First-principles data

| compound | space group | system | functional | remark | result | experiment |
|---|---|---|---|---|---|---|
| Ti4C3Bi | R-3m | (11-20) surface, 7.9 Å film | HSE12 | - | density of states within about 0.2 eV of the Fermi level 0.335 states/eV per atom | - |
| TiMo₃Se₈ | No. 187 | As_{Se} defect (site 2 of 4), substitution level 1/24 | rVV10 | - | substitution energy 1.32 eV | - |
| Li3Hg2In3Se8 | P-4 | - | HSE06 hybrid DFT | - | shear modulus (Hill average) 15.44 GPa; Young's modulus (Hill average) 40.66 GPa; elastic constant C11 48.09 GPa; elastic constant C12 29.15 GPa; elastic constant C13 32.04 GPa; elastic constant C33 51.54 GPa | - |
| Co₂Al₂Si | No. 164 | Cd_{Al} defect, substitution level 1/12 | DFT-LDA | doubtful: it includes the strain energy of another functional's geometry | substitution energy 1.79 eV | - |
| La₄AgAl | No. 123 | - | HSE06 hybrid DFT | doubtful: it includes the strain energy of another functional's geometry | formation energy -0.20 eV/atom | - |
| beta-cobalt metal | - | - | GAM | - | density of states within about 0.4 eV of the Fermi level 1.143 states/eV per atom; spin polarisation near the Fermi level -78.24 %; largest spin moment on one atom 1.830 μB | Co (cubic close-packed (fcc), nanocrystalline, Fm-3m): ordered moment 1.8 μB (film, 21.6 nm, for Co, 300 K, SQUID magnetometry) |
| Ba₂Sr₂SnS₅ | No. 8 | - | SCAN | - | onset of strong absorption (10 per μm) 1.840 eV; refractive index at 589 nm 1.655; refractive index at 193 nm 1.981; extinction coefficient at 193 nm 1.307 | - |
| GaAl₂PSb₂ | No. 8 | (010) surface, thickness t = 4.2 Å | HSEsol | - | ionization potential 5.74 eV | - |
| Pd₃Sn₂S₂ | No. 199 | neutral Snᵢ defect, supercell of 28 atoms | HSE06 hybrid DFT | - | density of states within about 0.4 eV of the Fermi level 0.285 states/eV per atom | - |
| Ta₄AuC₂As | No. 187 | (11-20) surface, thickness t = 8.1 Å | HSE06 hybrid DFT | doubtful: it includes the strain energy of another functional's geometry | surface energy 2.61 J/m2 | - |
| vanadium(IV) oxide | No. 12 | - | DFT (PBEsol) | - | volume 10.1 Å³/atom | VO2 (P21/c): volume 9.84 Å³/atom (diffraction) |
| Ba₃In₂Ge₂ | No. 71 | (100) surface, thickness t = 11.2 Å | BEEF-vdW | - | work function 3.31 eV | - |
| Ti3MoRh | Cmcm | - | HSE12s | - | density of states within about 0.2 eV of the Fermi level 0.819 states/eV per atom | - |
| Ag₂IrF₆ | No. 162 | Co_{Ag} defect, substitution level 1/6 | r2SCAN meta-GGA | - | density of states within about 0.4 eV of the Fermi level 0.356 states/eV per atom; spin polarisation near the Fermi level -65.77 %; net spin moment of the cell 5 μB; largest spin moment on one atom 2.725 μB | - |
| WZ indium monophosphide | - | As_{P} defect, substitution level 1/18 | DD-PBE0 | - | theoretical widest gap near the Fermi level 1.157 eV; theoretical gap between filled and empty levels 1.157 eV | InP (P63mc): band gap 1.42 eV (nanostructure, 300 K, photoluminescence) |
| TaSn₂S₃Se₃ | No. 8 | - | r²SCAN+D3(BJ) | - | theoretical band gap 0.00 eV | - |
| TiAl3-type Pd₃In | - | Re_{Pd} defect (site 2 of 2), substitution level 1/24 | PET-OMAD-S (machine-learned potential) | - | substitution energy 2.35 eV | - |
| Pt₃SnSeS₇ | No. 8 | - | M08-HX | - | theoretical widest gap near the Fermi level 3.145 eV; theoretical gap between filled and empty levels 3.145 eV | - |
| Ba₃Ru₂O₇ | No. 139 | neutral Vac_{Ba} defect (9-fold site), supercell of 24 atoms | DFT (PBEsol) | doubtful | net spin moment of the cell 6.595 μB | - |
| Rb₂AuBi | No. 63 | - | PBE0 | - | theoretical widest gap near the Fermi level 2.019 eV; theoretical gap between filled and empty levels 2.019 eV | - |
| Nb2AsP | C2 | Zr substituting for Nb (site 3 of 5), 1 in 16 | vdW-DF | doubtful: it includes the strain energy of another functional's geometry | substitution energy -0.51 eV | - |
| AgRh₃NiPt₄ | No. 42 | - | HSE06 hybrid DFT | - | density of states within about 0.4 eV of the Fermi level 0.525 states/eV per atom; spin polarisation near the Fermi level -42.54 %; largest spin moment on one atom 1.401 μB | - |
| Cd₇ZnSe₅Te₃ | No. 6 | neutral Zn_{Te} defect (site 3 of 3), 32-atom supercell, elemental reference states | r²SCAN+D3(BJ) | - | formation energy 3.18 eV | - |
| SrMg4Ga2 | Cmmm | (100) surface, 11.3 Å film | DFT (PBEsol) | - | density of states within about 0.2 eV of the Fermi level 0.565 states/eV per atom | - |
| YPt₂Zn | No. 123 | neutral Pt_{Zn} defect, 32-atom supercell, elemental reference states | DFT (PBEsol) | - | formation energy 0.23 eV | - |
| WMo₂O₆ | No. 136 | - | DFT (PBEsol) | - | lowest optical phonon at the zone centre (negative if imaginary) 135.1 cm⁻¹ | - |
| PdSe | P42/mmc | As substituting for Se, 12.5% As | DFT (PBEsol) | - | density of states within about 0.4 eV of the Fermi level 0.471 states/eV per atom | - |
| Li₂SOH₂ | No. 31 | - | DFT (PBEsol) | - | volume 10.7 Å³/atom | - |
| B₅P₂As₂Sb | No. 160 | - | PBEsol+D3(BJ) | - | theoretical widest gap near the Fermi level 0.273 eV; theoretical gap between filled and empty levels 0.273 eV | - |
| GdNiO3 | Pnma | - | DFT (PBEsol) | - | volume 10.5 Å³/atom | - |
| WSn₃S₄Se₄ | No. 160 | Cl_{S} defect (next to 3 Sn), substitution level 1/8 | SevenNet-l3i5 (machine-learned potential) | - | substitution energy -0.74 eV | - |
| Ba3SiGe2O9 | R-3m | - | DFT-LDA | - | volume 12.4 Å³/atom | - |